Calculated properties

1. MgAlBO4 in Pnma: AFQMC on the volume (with the RPA's size correction) bulk modulus K calculated with AFQMC 179 GPa, AFQMC equilibrium volume 8.69 A^3/atom, ΔV/V (AFQMC − DFT) 0.5 % [expt.: volume = 8.66 Å³/atom (diffraction)]
2. Ca4LiB3N6 in #229: AFQMC on the volume (with the RPA's size correction) bulk modulus K calculated with AFQMC 89 GPa, AFQMC equilibrium volume 12.76 A^3/atom, ΔV/V (AFQMC − DFT) 0.5 % [expt.: volume = 12.86 Å³/atom (diffraction)]
3. CaMgGe2O6 in C2/c: AFQMC on the volume (with the RPA's size correction) bulk modulus K calculated with AFQMC 98 GPa, AFQMC equilibrium volume 11.88 A^3/atom, ΔV/V (AFQMC − DFT) 0.1 %
4. MgSc2O4 (magnesium scandium oxide) in #227: AFQMC on the volume (with the RPA's size correction and r²SCAN's curve) bulk modulus K calculated with AFQMC 160 GPa, AFQMC equilibrium volume 11.93 A^3/atom
5. BeWN2 (beryllium tungsten nitride) in #58: AFQMC on the volume (with the RPA's size correction and r²SCAN's curve) bulk modulus K calculated with AFQMC 253 GPa, AFQMC equilibrium volume 8.87 A^3/atom
6. Sr2Ge3O8 in #12: AFQMC on the volume (with the RPA's size correction) bulk modulus K calculated with AFQMC 133 GPa, AFQMC equilibrium volume 12.60 A^3/atom, ΔV/V (AFQMC − DFT) -0.3 %
7. BaInBi intermetallic in #156: AFQMC on the volume (with the RPA's size correction) bulk modulus K calculated with AFQMC 29 GPa, AFQMC equilibrium volume 36.99 A^3/atom, ΔV/V (AFQMC − DFT) -0.4 %
8. CeThO4 (cerium thorium oxide) in #141: AFQMC on the volume (with the RPA's size correction) bulk modulus K calculated with AFQMC 207 GPa, AFQMC equilibrium volume 13.91 A^3/atom, ΔV/V (AFQMC − DFT) -0.9 %
9. Lu2Si2O7 in C2/m: AFQMC on the volume (with the RPA's size correction and r²SCAN's curve) bulk modulus K calculated with AFQMC 153 GPa, AFQMC equilibrium volume 12.74 A^3/atom [expt.: volume = 12.51 Å³/atom (293 K, diffraction)]
10. Sc2Ti2O7 (scandium titanium oxide) in #12: AFQMC on the volume (with the RPA's size correction) bulk modulus K calculated with AFQMC 136 GPa, AFQMC equilibrium volume 13.02 A^3/atom, ΔV/V (AFQMC − DFT) -0.5 %
11. YScAl2O6 (yttrium scandium aluminum oxide) in #15: AFQMC on the volume (with the RPA's size correction) bulk modulus K calculated with AFQMC 146 GPa, AFQMC equilibrium volume 11.67 A^3/atom, ΔV/V (AFQMC − DFT) -0.1 %
12. Ga3VO7 (gallium vanadium oxide) in #160: AFQMC on the volume (with the RPA's size correction) bulk modulus K calculated with AFQMC 150 GPa, AFQMC equilibrium volume 11.99 A^3/atom, ΔV/V (AFQMC − DFT) 1.0 %